[PBEsol] trigonal Mg3HgSTe3 (11-20) (P3m1), 6.7 Å slab: calculated E_g = 1.89 eV
[LDA] δ-gallium selenide (P6_3mc): calculated E_g = 0.55 eV [expt.: GaSe (P63mc): band gap = 3.0 eV (film, 2 layers, 77 K, scanning tunnelling spectroscopy)]
[PBE+D3] monoclinic Be2Zn4Te3Se3 (Cm): calculated E_g = 1.44 eV
[r2SCAN] orthorhombic Li2TeO4 (lithium tellurate) (Cmcm): calculated E_g = 2.83 eV
[HSE06@PBE] MoSeTe (R3m): calculated E_g = 0.94 eV
[PBEsol] NiCdSn2, (10-10) film, about 7 Å thick (on the ordered crystal's own axes), with Ga for the outermost Sn: calculated E_g = 0.00 eV
[RPBE+D3(BJ)] ZnTe (F-43m), (110) surface, 4.4 Å film: calculated E_g = 2.45 eV [expt.: bulk ZnTe (F-43m): band gap = 2.39 eV (2 K)]
[PBEsol] L12 NbCo3 (Pm-3m), (111) surface, 6.2 Å film: calculated E_g = 0.00 eV
[HSE06] Hf3TiS8 (P-3m1), sheet, 1 layer: calculated E_g = 1.51 eV
[PBE] LaIr2As2 (P4/nmm), (100) surface, 8.7 Å film: calculated E_g = 0.00 eV
[PBEsol] tetragonal InLiO (110) (P4/mmm), 8.6 Å slab: calculated E_g = 0.00 eV
[HSE06@PBE] InCl (Cmcm), (001) surface, 9.0 Å film: calculated E_g = 2.51 eV
[HSEsol] rutile tin dioxide (001) (P4_2/mnm), 4.9 Å slab: calculated E_g = 1.84 eV [expt.: bulk SnO2 (rutile, P42/mnm): band gap = 3.8 eV (powder, UV-vis-NIR diffuse reflectance)]
[PBEsol] HfOS (P213), (001) surface, 8.4 Å film: calculated E_g = 2.19 eV
[LDA] ZrO2 (P42/nmc): calculated E_g = 3.82 eV [expt.: band gap = 5.8 eV (tetragonal)]
[HSE06@PBE] perovskite calcium zirconium sulfide: calculated E_g = 2.32 eV
[LDA] monoclinic Ru3Co4 (100) (C2/m), 4.1 Å slab: calculated E_g = 0.00 eV
[HSE06@PBE] GaAl2Sb3 (P3m1): calculated E_g = 0.95 eV
[r2SCAN] orthorhombic MgZn4S5 (100) (Imm2), 5.7 Å slab: calculated E_g = 3.08 eV
[HSE06] rutile titanium dioxide (001) (P4_2/mnm), 5.8 Å slab: calculated E_g = 4.33 eV [expt.: bulk TiO2 (rutile, P42/mnm): band gap = 3.05 eV (298 K)]
[PBEsol] TaNb3Ru4 (Cmmm), (010) surface, 17.8 Å film: calculated E_g = 0.00 eV
[HSEsol] rhombohedral PbSnBr6 (R3), 2D sheet, 1L: calculated E_g = 2.67 eV
[PBE] PbSe (lead selenide), 2D sheet: calculated E_g = 1.25 eV
[PBE] cubic FeNi3O4 (Pm-3m) (remark: not the ground state): calculated E_g = 0.00 eV